At the r2SCAN level, the (10-10) face of rhombohedral MgZnSe2 in R-3m (7.7 Å film) shows an electron affinity χ of 4.5 eV.

At the CHGNet 0.3.0 (machine-learned potential) level, the (010) face of alpha′-Ga2S3 in Cc (12.8 Å film) shows a specific surface energy of 0.2 J/m^2.

According to HSE06@PBE, Se(Cl) in a sheet of AlCl3 (under +1% of biaxial strain in its plane, 4.17% Se) has an electron affinity χ of 5.6 eV.

At the SCAN level, L12 Fe3Ni in Pm-3m shows a magnetic moment of 2.3 μ_B/atom.

At the PET-MAD-S 1.6 (machine-learned potential) level, As(Te) (site 1 of 3) in trigonal Mo2SeTe3 in P3m1 (1 in 12) (remark: doubtful: it includes the strain energy of another functional's geometry) shows a substitutional energy of 0.3 eV.

According to PW91, the (11-20) face of rhombohedral Li2TaSbO6 in R-3 (10.4 Å film) has a calculated band-gap energy of 2.3 eV.

At the PBEsol level, a (11-20)-oriented slab of Ta2BP (about 8 Å thick (on the ordered crystal's own axes), with Al for the outermost B) shows an average DOS within approximately ±0.2 eV of the Fermi level of 0.625 states/eV per atom.

At the PBEsol level, Ag in Fm-3m shows an average DOS within approximately ±0.2 eV of the Fermi level of 0.263 states/eV per atom and a Fermi-surface average of v_F of 14.16 10⁵ m/s.

According to PBEsol, A15 Nb3Sn in Pm-3n has a mean atomic volume of 18 A^3/atom. Experiment gives it a volume of 18.64 Å³/atom (diffraction).

According to PBEsol+D3, neutral Si(P) (site 1 of 3) in a sheet of SiP (36-atom cell) has a calculated largest E_g near the Fermi energy of 1.120 eV and a calculated energy gap between occupied and unoccupied states of 0.547 eV.

According to B3LYP, monoclinic ZrTi3O8 in P2 has a calculated largest E_g near the Fermi energy of 4.658 eV and a calculated energy gap between occupied and unoccupied states of 4.658 eV.

At the LDA level, a sheet of NbSTe shows a calculated band-gap energy of 0.0 eV.

According to vdW-DF-cx, a neutral Sr interstitial in SrPd2AsP in I4mm (25-atom cell) has an average DOS within approximately ±0.4 eV of the Fermi level of 0.334 states/eV per atom.

At the PBEsol level, the (010) face of monoclinic Mg2Zn2STe3 in Cm (10.6 Å film) shows a calculated band-gap energy of 2.0 eV.

According to SCAN, a neutral N vacancy (site 3 of 3) in HfZrTiN3 in Imm2 (30-atom cell) has an average DOS within approximately ±0.4 eV of the Fermi level of 0.375 states/eV per atom.

At the r2SCAN level, the (110) face of cubic BAs (10.2 Å film) shows an electron affinity χ of 4.7 eV.